We ran SevenNet-0 (machine-learned potential) on Ni3O4 spinel and found that its cell volume per atom is 10.4 A^3/atom.
We ran PBEsol on a free-standing 2D crystal of PbSe [Cmcm, no. 63] (2 layers) and found that its electron affinity χ is 3.50 eV. Experimentally, PbSe (Fm-3m) has an electron affinity of 4.2 eV.
We ran PBEsol on Mg2Co [P6222] and found that its formation energy from the elements is 0.07 eV per atom.
When a (001) slab of Ni [Fm-3m, no. 225] (15.8 Å film) is calculated with LDA (remark: doubtful: it includes the strain energy of another functional's geometry), the surface energy γ is 3.07 J/m2. In the lab, Ni (Fm-3m) shows a mean surface energy of 1.82 J/m².
We ran PBEsol on Ba2ZrTaO6 [Fm-3m, no. 225] (remark: doubtful: the cell and its end members may not have kept one structure) and found that its energy relative to the composition-weighted average of BaZrO3 and BaTaO3 in their Pm-3m forms is -6.903 meV atom⁻¹.
We ran LDA on ordered GaP0.6As0.4 [R3m, no. 160] and found that its reciprocal of the direction-averaged inverse hole effective mass is 0.145 mₑ.
We ran LDA on the (110) surface of rutile GeO2 [P42/mnm] (12.5 Å film) and found that its ionization potential (IP) is 8.21 eV.
We ran PBE+D3(BJ) on a neutral Se-on-Sb antisite (6-fold site) in Sb2SSeTe [R3m] (35-atom cell) and found that its mean outward relaxation of the nearest neighbours around the defect is -0.077 angstrom and its maximum host-atom displacement is 0.129 angstrom.
We ran PBEsol on TiSi4C5 [R3m, no. 160] and found that its calculated largest gap near EF is 1.001 eV and its calculated gap between the highest occupied and lowest unoccupied levels is 1.001 eV.
We ran HSE06@PBE on Cs2CdSe2O6 [R-3m, no. 166] and found that its calculated VBM–CBM gap is 5.32 eV.
We ran vdW-DF on stannite Cu2HgGeS4 [I-42m] (remark: doubtful) and found that its calculated largest gap near EF is 0.205 eV. When Cu2HgGeS4 (high-temperature orthorhombic, Pmn21) is measured, the band gap is 1.6 eV.
When the (010) surface of TiNbO4 [Pnc2] (7.0 Å film) is calculated with PBE, the density of electronic states g(E) within roughly 0.2 eV on either side of the Fermi level is 0.420 states/eV per atom, the spin polarisation of the electronic states near the Fermi level is -8.68 % and the largest local spin magnetic moment μ_spin is 0.122 μB.
We ran PBE on a (100) slab of ordered Ga0.25Al0.75N [Pmn2_1, no. 31] (6.3 Å film) and found that its electron affinity χ is 3.32 eV.
When CaZn2Sb2 [P-3m1] is calculated with PET-OMat-S (machine-learned potential), the formation energy from the elements is -0.44 eV per atom.
We ran PW91 on zinc-blende CuCl and found that its calculated largest gap near EF is 0.673 eV and its calculated gap between the highest occupied and lowest unoccupied levels is 0.673 eV. When it is measured, the band gap is 3.4 eV.
We ran r2SCAN+rVV10 on rammelsbergite (NiAs2) [Pnnm, no. 58] (remark: doubtful: it includes the strain energy of another functional's geometry) and found that its formation energy from the elements is -0.30 eV per atom.